DFT results

| Crystal | Symmetry | System | Method | Remark | Result | observed |
|---|---|---|---|---|---|---|
| hcp Ag | - | - | DFT-PBE | - | volume 17.9 Å³ per atom | volume = 17.81 Å³/atom (diffraction) |
| alpha-GeTe | R3m | - | DFT-r2SCAN | - | volume 27.9 Å³ per atom | GeTe (Fm-3m): volume = 26.81 Å³/atom (diffraction) |
| wurtzite InN | P63mc | -1.6% biaxial strain in the (0001) plane | DFT-PBEsol | - | elastic Debye temperature 370.1 K | unstrained InN (wurtzite, P63mc): Debye temperature = 660 K (calorimetric, calorimetry) |
| IrRhAl$_{2}$ | No. 123 | 1/1 superlattice | DFT-PBEsol | - | resistivity times mean free path, ρλ (mean over directions) 19.36 10⁻¹⁶ Ω m²; resistivity times mean free path, ρλ (in the basal plane) 19.20 10⁻¹⁶ Ω m²; resistivity times mean free path, ρλ (along c) 19.69 10⁻¹⁶ Ω m²; Poisson's ratio (Hill average) 0.300; longitudinal speed of sound in a polycrystal 5.816 km/s; transverse speed of sound in a polycrystal 3.107 km/s | - |
| ZrPdSi | No. 216 | - | WC | - | calculated smallest direct gap 1.192 eV | - |
| TiNi$_{2}$B | No. 225 | - | DFT-r2SCAN | - | volume 10.4 Å³ per atom | - |
| MgGeN2 | R-3m | -1.5% biaxial strain in the (0001) plane | DFT-PBEsol | - | elastic constant C13 62.04 GPa; elastic constant C33 467.1 GPa; elastic constant C44 136.8 GPa; energy relative to the unstrained cell 7.747 meV/atom; mean in-plane stress, positive in tension -8.923 GPa; Poisson's ratio (Hill average) 0.198 | - |
| C54-TiSi$_{2}$ | - | -1.5% uniaxial deformation along [010] | DFT (LDA) | - | volume 13.4 Å³ per atom | unstrained TiSi2 (Fddd): volume = 14.14 Å³/atom (diffraction) |
| antifluorite Rb$_{2}$Se | - | - | DFT (LDA) | - | mean electron effective mass 0.29 electron masses | - |
| MgZnO2 | P-4m2 | - | DFT-PBEsol | - | volume 11.8 Å³ per atom | - |
| Co$_{2}$ScSi$_{2}$ | No. 139 | - | DFT-PBEsol | - | bulk modulus 171 GPa | - |
| delafossite CuInO$_{2}$ | - | - | DFT-PBEsol | doubtful | mean lattice thermal conductivity at 300 K 24.84 W/(m K); lattice thermal conductivity along the c axis at 300 K 29.22 W/(m K); mean lattice thermal conductivity at 300 K with a single isotope of each element 25.27 W/(m K) | - |
| A-La$_{2}$O$_{3}$ | - | 6 GPa | PET-OMAD-S (machine-learned potential) | doubtful: it relaxed to a cell whose proportions differ from the given one's by over 8% | elastic constant C44 98.96 GPa; Poisson's ratio (Hill average) 0.254; longitudinal speed of sound in a polycrystal 7.092 km/s; transverse speed of sound in a polycrystal 4.072 km/s; elastic Debye temperature 544.5 K | La2O3 (P-3m1) at ambient pressure: Debye temperature = 433 K |
| Ti$_{2}$Mg | No. 194 | - | DFT-PBEsol | - | calculated band gap 0.00 eV | - |
| Nb$_{2}$FeRuSb$_{2}$ | No. 115 | - | DFT (LDA) | - | energy of mixing from NbFeSb and NbRuSb in the F-43m structure 16.14 meV/atom | - |
| ZrSc$_{3}$N$_{4}$ | No. 221 | - | DFT-PBEsol | - | density 5.178 g/cm³; mean distance to the nearest neighbour 2.245 Å; lattice constant a 4.489 Å; mean distance from Zr to its 6 nearest neighbours 2.245 Å; mean distance from Sc to its 6 nearest neighbours 2.245 Å | - |
| cubic BAs | - | +0.75% biaxial strain parallel to (001) | GW (G₀W₀@PBEsol) | - | calculated band gap 1.59 eV | unstrained BAs (zincblende, F-43m): band gap = 1.82 eV |
| rocksalt CsF | - | 4 GPa | DFT (LDA) | - | hole mass (harmonic mean over directions) 1.463 m_e | - |
| HgZnTe2 | P3m1 | - | PET-OMAD-S (machine-learned potential) | - | shear modulus (Hill average) 15.74 GPa; Young's modulus (Hill average) 42.11 GPa; elastic constant C11 63.42 GPa; elastic constant C12 35.28 GPa; elastic constant C13 27.99 GPa; elastic constant C33 80.32 GPa | - |
| rutile SnO2 | P42/mnm | -3% biaxial strain in the (001) plane, other dimensions held | PBEsol+D3 | - | energy relative to the unstrained cell 28.22 meV/atom; mean in-plane stress, positive in tension -13.16 GPa | - |
| InAlSb2 | R3m | - | DFT-PBEsol | - | volume 31.9 Å³ per atom | - |
| wurtzite ZnSe | - | - | DFT-PBEsol | - | bulk modulus 65 GPa | ZnSe (cubic, F-43m): bulk modulus = 59.5 GPa (single crystal, 298 K, from single-crystal elastic constants at constant E) |
| LiHF2 | I4/mcm | - | DFT-PBEsol | - | density 2.477 g/cm³; mean distance to the nearest neighbour 1.416 Å; lattice constant a 4.870 Å; lattice constant c 5.194 Å; mean distance from the Li site to its 8 nearest neighbours 2.233 Å | LiHF2 (R-3m): density = 2.22 g/cm³ |
| K$_{2}$HgO$_{2}$ | No. 139 | - | DFT-PBEsol | - | density 4.885 g/cm³; mean distance to the nearest neighbour 2.239 Å; lattice constant a 3.892 Å; lattice constant c 13.95 Å; mean distance from the K site to its 5 nearest neighbours 2.749 Å | a = 3.92, c = 13.974 Å (diffraction) |
| K | Im-3m | at 1 GPa | DFT (LDA) | - | density of states within about 0.2 eV of the Fermi level 0.700 states/eV per atom; mean Fermi velocity 8.237 10⁵ m/s; Drude plasma energy (mean over directions) 4.507 eV; resistivity times mean free path, ρλ (mean over directions) 19.32 10⁻¹⁶ Ω m² | K (bcc, Im-3m) at ambient pressure: plasma energy = 3.72 eV (optical) |
| hcp Cd | P63/mmc | - | DFT (LDA) | - | volume 19.5 Å³ per atom | volume = 21.59 Å³/atom (diffraction) |
| Mg2GeO4 | Fd-3m | +2.25% biaxial strain in the (001) plane, other dimensions held | HSE06@PBE | - | calculated smallest direct gap 4.765 eV | Mg2GeO4 (spinel, Fd-3m): optical gap = 5.1 eV (film, spectroscopic ellipsometry) |
| MoTiN$_{2}$ | No. 160 | - | PET-MAD-S 1.6 (machine-learned potential) | - | lowest optical phonon at the zone centre (negative if imaginary) 117.7 cm⁻¹ | - |
| ordered Sn$_{0.25}$Si$_{0.75}$ | No. 156 | -1.6% biaxial strain parallel to (0001) | vdW-DF-cx | - | volume 23.3 Å³ per atom | - |
| wurtzite BN | - | (10$\bar{1}$0) plane strained biaxially by -3.6%, remaining dimensions unchanged | HSE06@PBE | - | calculated smallest direct gap 9.590 eV | BN (hexagonal (h-BN), P63/mmc): smallest direct gap = 6.4 eV (film, 300 K, photocurrent spectroscopy) |
| B3 AlP | - | +1.5% biaxial strain parallel to (001) | GW (G₀W₀@PBE) | - | calculated smallest direct gap 3.973 eV | unstrained AlP (F-43m): smallest direct gap = 3.6 eV (298 K, at zone centre) |
| tetragonal GeO$_{2}$ | - | +0.75% biaxial strain parallel to (001) | DFT-PBEsol | - | bulk modulus 214 GPa | unstrained GeO2 (argutite, P42/mnm): bulk modulus = 258 GPa (isothermal) |